compound  space group  case  functional  calculated electronic band gap [eV]  measured
NaScSe2O6  Pnma  -  DFT-HSE06  5.36  optical gap 5.5 eV (298 K, UV-vis diffuse reflectance)
HgCd3S2Se2  Pmm2  on the lattice of HgZn3S2Se2  HSE06@PBE  1.49  -
NaBaZrBiO6  P4/nmm  -  SCAN  1.89  -
beta-GaS  P63/mmc  -  PBE0@PBE  2.95  band gap 2.53 eV (beta polytype, hexagonal, 300 K, photomodulated reflectance)